First-principles data

PbBiVO5 [C2/m]; r²SCAN; ΔE_f -1.94 eV atom⁻¹
N1 O1 Sc2 [R-3m, rhombohedral]; isotropic Eliashberg theory in PBEsol; isotropic Migdal–Eliashberg critical temperature 0.2 K
Er2 Ge2 O7 [C2/m, monoclinic]; r²SCAN; volume 13.8 Å^3/atom; vs measured: Er2 Ge2 O7 (P41212): volume 12.88 Å³/atom (diffraction)
lithium magnesium palladium antimonide (LiMg₂Pd₃Sb₃) [Imm2, orthorhombic]; r²SCAN; transparency bandwidth above the lowest plasmon energy 0.00 eV; width of the spectral range with hyperbolic behavior 0.00 eV; chroma 69; CIELAB L* 81; CIELAB red–green component 13; b* (yellowness/blueness) 68
BiSbTeS2 [R-3m]; r2SCAN+rVV10; net magnetization 0.00 μB per atom
BaPtH4 [I4/mcm]; r2SCAN+rVV10; volume 13.9 Å^3/atom
sodium tungsten oxide (Na₂W₂O₇) [P-1, triclinic]; r2SCAN+rVV10; ΔE_f -2.35 eV atom⁻¹; vs measured: Na2W2O7 (Cmce): formation enthalpy -2401 kJ/mol
rubidium titanium oxide (Rb₂Ti₂O₅) [C2/m, monoclinic]; HSE06; calculated smallest valence-to-conduction band separation at the same k-point 5.14 eV
lanthanum beryllium oxide (La₂BeO₄) [Pnma, orthorhombic]; r²SCAN; electronic contribution to the dielectric constant 3.74; minimum optical phonon frequency at q = 0 65 cm^-1; maximum zone-center phonon frequency with LO-TO splitting 1037 cm^-1; mean wavenumber of the polar vibrational modes 202 cm^-1
LiBiSe2 [R-3m]; r2SCAN+rVV10; D_calc 6.51 g/cm3; energy relative to competing phases -21 meV/atom; cohesive energy of the solid 3.22 eV atom⁻¹
Cs1 O2 Sb1 [C2/c, monoclinic]; r²SCAN; highest hole effective mass in any crystal direction 19.81 m_0; density of states effective mass of holes m_dh 9.61 m_0; VB1–VB2 splitting at the VBM 1.25 eV; smallest energy separation to the next band among states near the valence band maximum 0.95 eV
Hf1 Si1 Te1 [P4/nmm, tetragonal]; phonons alone in r2SCAN, at 300 K; electron MFP at 300 K from r²SCAN 17.5 nm
F3 I1 Na1 Sb1 [P-1, triclinic]; r²SCAN; calculated smallest valence-to-conduction band separation at the same k-point 3.07 eV
Pr₂MgAu₅Zn₂ intermetallic [R-3m, rhombohedral]; r²SCAN; D_calc 11.36 g/cm3; energy relative to competing phases 54 meV/atom; electronic DOS g(E_F) 0.56 per eV per atom
strontium copper arsenide (SrCu₂As₂) [I4/mmm, tetragonal]; r²SCAN; ΔE_f -0.60 eV atom⁻¹
Al2 B2 Ca1 O7 [R32, rhombohedral]; GGA-PBEsol; net magnetization 0.00 μB per atom